formula	space group	case	functional	remark	result	observed
tetragonal CuAl3As2Se2	P-4m2	-	MACE-MPA-0 (machine-learned potential)	-	elastic stiffness constant C44 40.16 GPa; Poisson's ratio (Hill) 0.311; longitudinal acoustic velocity (polycrystalline average) 5.177 km s⁻¹; transverse acoustic velocity vT in polycrystalline form 2.708 km s⁻¹; elastic Debye temperature θD 318.0 K	-
KLaGe2O6	Imm2	-	LDA	-	min. optical phonon freq. at Γ (imag. as negative) 55.86 cm⁻¹	-
KTlBr2	P4/mmm	-	PET-OMAD-S (machine-learned potential)	-	transverse acoustic velocity vT in polycrystalline form 1.255 km s⁻¹; elastic Debye temperature θD 127.9 K	-
Rb2PdF3I	Amm2	-	optB88-vdW	-	theoretical electronic band gap 0.5 eV	-
tetragonal Ti3AlN	P4/mbm	lattice fixed to that of Ti3GaN	WC	-	electronic density of states near the Fermi level (within about 0.4 eV) 0.798 states/eV per atom	-
orthorhombic PbMg3SeTe3	Pmm2	-	r²SCAN+rVV10	-	ΔHf -0.9 eV atom⁻¹	-
tetragonal RbCdP	P4/nmm	-	PBEsol	without LO-TO splitting	highest phonon wavenumber at q = 0 (without LO–TO splitting) 248 cm⁻¹	-
GaSn3C3N	Pm	-	B3PW91	-	theoretical electronic band gap 1.7 eV	-
orthorhombic TaSb2	Immm	-	HSEsol+SOC	-	theoretical electronic band gap 0.0 eV	TaSb2 (C2/m): band gap 0 eV (a metal, no gap)
trigonal Ba2SF2	P-3m1	-	vdW-DF-C09	doubtful	mh* (harmonic average over directions) 2.268 m_0	-
HfIrCu2	P4/mmm	on the lattice of HfIrRh2	HSE06	-	theoretical electronic band gap 0.0 eV	-
tetragonal ordered InAs0.5P0.25Sb0.25	I-4	-	HISS+SOC	-	theoretical lowest direct bandgap 0.723 eV; mh* (harmonic average over directions) 0.110 m_0	-
orthorhombic TiGeSi	Cmmm	lattice fixed to that of WGeSi	rev-vdW-DF2	-	electronic density of states near the Fermi level (within about 0.2 eV) 0.847 states/eV per atom	-
LaMnCoGe2	I-4m2	-	MS-PBEl	-	total magnetic moment per atom 1.0 μ_B/atom	-
monoclinic Hg5ZnS5Te	Cm	-	r2SCAN	-	ΔHf -0.3 eV atom⁻¹	-
hexagonal YZr3	P-6m2	-	PBEsol	-	bulk elastic modulus 79 GPa	-
trigonal ordered In0.5Al0.5P	P3m1	-1.5% strain applied along the [0001] axis	TASK	-	theoretical electronic band gap 2.4 eV	In0.5Al0.5P (zincblende random alloy, F-43m): smallest direct gap 2.6 eV (film, low-temperature optical absorption)
orthorhombic ordered SrSe0.8Te0.2	Immm	+2.4% strain applied along the [001] axis	r²SCAN0	-	theoretical electronic band gap 3.6 eV	-
triclinic ordered AlClI1.5Br0.5	P1	-	vdW-DF3-opt1	-	mixing enthalpy with respect to P1 AlClBr2 and P1 AlClI2 9.081 meV per atom	-
trigonal PdTeSe	P3m1	-	WC	-	electronic density of states near the Fermi level (within about 0.4 eV) 0.449 states/eV per atom	-
monoclinic Ba2SnS3	C2/c	-	r2SCAN	-	density 4.394 g/cm^3; mean nearest-neighbour distance 2.923 Å; cell parameter a 13.89 Å; b lattice parameter 6.365 Å; lattice parameter c 8.822 Å; cell angle beta (conventional cell) 108.5 deg	-
tetragonal Ba3PtO4	I4/mmm	-	HSE06	doubtful	mh* (harmonic average over directions) 2.582 m_0	-
LiZrNO	Pmmn	-	SevenNet-l3i5+D3(BJ) (machine-learned potential)	without LO-TO splitting	highest phonon wavenumber at q = 0 (without LO–TO splitting) 580 cm⁻¹	-
Pd5Co	P4/mmm	on the lattice of Rh5Co	r2SCAN	-	electronic density of states near the Fermi level (within about 0.4 eV) 1.194 states/eV per atom; highest Γ-point phonon frequency of the simulation cell 286.3 cm⁻¹; largest on-site spin moment 2.225 μB	-
monoclinic SrSb3	C2/m	-	MACE-MPA-0 (machine-learned potential)	-	ΔHf -0.4 eV atom⁻¹	-
FeCo2InGa3	C2/m	-	HISS	doubtful	volume per atom 16 Å^3/atom	-
SrZrSi2O7	C2	on the lattice of SrZrGe2O7	PBEsol	without LO-TO splitting	highest phonon wavenumber at q = 0 (without LO–TO splitting) 888 cm⁻¹	-
LaAgOSe	P4/nmm	+2% uniaxial strain along [001], other dimensions held	r²SCAN+D3(BJ)-ATM	-	ε(0) 22	-
monoclinic GaSeI	C2/m	-	HSE06+D3	-	theoretical electronic band gap 2.1 eV	-
Sr5MgS6	C2/m	-	PET-MAD-S 1.6 (machine-learned potential)	-	volume per atom 26 Å^3/atom	-
ScGaO3	R32	-	HSE06	doubtful	mh* (harmonic average over directions) 1.384 m_0	-
cubic ordered Mg0.25Cd0.75O	P-43m	-1.5% strain applied along the [110] axis	PBEsol	-	min. optical phonon freq. at Γ (imag. as negative) 74.68 cm⁻¹	-